Simulation summary

[SevenNet-l3i5+D3(BJ) (machine-learned potential)] LiRuF6 in P312: formation energy from the elements = -2.09 eV per atom
[DD-r2SCANH] LiNbO3-type ZnSnO3, +1.5% axial strain in the [0001] direction: calculated band gap = 4.04 eV; vs lab value: unstrained ZnSnO3 (R3c): band gap 3.4 eV
[PBEsol] KTaO3 in Pm-3m, +1% uniaxial strain along [111] (remark: without LO-TO splitting): highest optical phonon frequency at Γ = 530 cm-1; vs lab value: unstrained KTaO3 (cubic perovskite, Pm-3m): highest zone-centre phonon 838 cm⁻¹ (295 K, infrared reflectance)
[WC] SrB2SiS6 in No. 1, cell parameters taken from BaB2SiS6: calculated minimum direct energy gap = 2.866 eV
[LDA] anhydrite (CaSO4) in Cmcm, -0.8% uniaxial strain along [100]: ΔE vs. the undeformed cell = 0.326 meV atom⁻¹, uniaxial stress (tension positive) = -1.202 GPa
[WC] In3Al3PN5 in No. 156: calculated band gap = 0.00 eV
[PBEsol] ZrVC2 in No. 194: density of states within about 0.2 eV of the Fermi energy = 0.458 states/eV per atom, G_VRH = 153.9 GPa, E_VRH = 385.4 GPa, elastic stiffness c11 = 414.8 GPa, elastic stiffness c12 = 161.1 GPa, elastic stiffness c13 = 182.5 GPa
[PBEsol] Ca2CuSi in No. 38: density of states within about 0.2 eV of the Fermi energy = 0.532 states/eV per atom, ⟨v_F⟩ = 3.815 10⁵ m/s, G_VRH = 25.12 GPa, E_VRH = 63.99 GPa, Drude ħω_p (rms average over x, y and z) = 3.216 eV, ρ_0λ averaged over transport directions = 22.02 10⁻¹⁶ Ω m²
[r²SCAN] C16 Zr2Ni, +1.5% axial strain in the [110] direction (remark: without LO-TO splitting): highest optical phonon frequency at Γ = 208 cm-1
[r²SCAN] ordered Na2Se0.75S0.25 in No. 221: volume = 25.0 Å^3/atom
[PBEsol] Hf2GeN4 in No. 164 (remark: without LO-TO splitting): highest optical phonon frequency at Γ = 951 cm-1
[r²SCAN] SrMn2Sb2 in No. 164, -2% (0001) biaxial strain (remark: not the ground state; doubtful: it relaxed to a cell whose proportions differ from the given one's by over 8%; without LO-TO splitting): highest optical phonon frequency at Γ = 184 cm-1
[PET-OMAD-S (machine-learned potential)] Ag3Sn in Pm-3m: bulk elastic modulus = 109 GPa
[LDA] TlScF6 in No. 148, at p = 10 GPa: calculated minimum direct energy gap = 3.813 eV
[r²SCAN] In4Bi3Sb in No. 107 (remark: doubtful: it relaxed to a cell whose proportions differ from the given one's by over 8%): volume = 31.3 Å^3/atom
[r²SCAN] Ag2CuAl6 in No. 164: ρ_ph(300 K) in the ab plane = 6.330 μΩ cm, phonon-limited resistivity along the c axis at 300 K = 7.099 μΩ cm, EPC constant λ = 0.348, 300 K electron mean free path = 16.80 nm
[r²SCAN] Zn3Cu in No. 47: volume = 13.2 Å^3/atom
[Tersoff (force field)] ordered Si0.5Ge0.5 in No. 44, at p = 0.5 GPa: volume = 22.5 Å^3/atom
[PBEsol] Zn3SnS4 in No. 121 (remark: doubtful: the cell is unstable against strain in DFT): elastic stiffness c11 = 82.53 GPa, elastic stiffness c12 = 57.48 GPa, elastic stiffness c13 = 56.93 GPa, elastic stiffness c33 = 73.12 GPa, elastic stiffness c44 = -33.43 GPa
[PBEsol] MgSiO3 in C2/m: m_e* = 0.42 m_e
[BEEF-vdW] Mo2TiTe6 in No. 12 (remark: doubtful): density of states within about 0.2 eV of the Fermi energy = 0.395 states/eV per atom
[DD-PBE0+SOC] MgHgSe2 in R3m: calculated minimum direct energy gap = 0.935 eV
[PBEsol] Ti3TaAl2N2 in P3m1: elastic stiffness c33 = 322.4 GPa, elastic stiffness c44 = 141.2 GPa, Voigt-Reuss-Hill Poisson ratio ν_VRH = 0.220, longitudinal sound velocity v_l (polycrystalline) = 7.287 km s⁻¹, transverse wave speed c_T in a polycrystalline solid = 4.364 km s⁻¹, elastic-constant Debye temperature T_D = 610.2 K
[r²SCAN] Ruddlesden-Popper Rb2CdCl4: volume = 31.6 Å^3/atom
[PBEsol] ordered Cd0.25Hg0.25Zn0.5Te in No. 111: elastic stiffness c33 = 61.87 GPa, elastic stiffness c44 = 24.99 GPa, maximum phonon frequency at Γ (simulation cell) = 171.4 cm-1, Voigt-Reuss-Hill Poisson ratio ν_VRH = 0.325, longitudinal sound velocity v_l (polycrystalline) = 3.307 km s⁻¹, transverse wave speed c_T in a polycrystalline solid = 1.686 km s⁻¹
[PBEsol] Li2TiO3 in No. 65: volume = 9.1 Å^3/atom; vs lab value: Li2TiO3 (C2/c): volume 8.86 Å³/atom (diffraction)
[SCAN] Si5C in I-4m2 (remark: doubtful: it includes the strain energy of another functional's geometry): formation energy from the elements = 0.24 eV per atom
[r²SCAN] BeSe in No. 136, -1% axial strain in the [001] direction: ΔE vs. the undeformed cell = 0.834 meV atom⁻¹, uniaxial stress (tension positive) = -1.442 GPa
[vdW-DF3-opt1] ordered GeS1.75Te0.25 in No. 6, cell parameters taken from Hf4S7Te: density of states within about 0.4 eV of the Fermi energy = 0.245 states/eV per atom
[OFR2] Ba3LaO4 in I4/mmm (remark: doubtful: it includes the strain energy of another functional's geometry): formation energy from the elements = -2.72 eV per atom
[r²SCAN] LaLuS2 in No. 166: softest optical mode frequency at q = 0 (negative if unstable) = 86.22 cm-1, ρ_ph(300 K) in the ab plane = 19.88 μΩ cm, phonon-limited resistivity along the c axis at 300 K = 23.26 μΩ cm, EPC constant λ = 0.399, 300 K electron mean free path = 7.463 nm
[PET-OMAD-S (machine-learned potential)] TiPdAl in No. 194 (remark: without LO-TO splitting): highest optical phonon frequency at Γ = 326 cm-1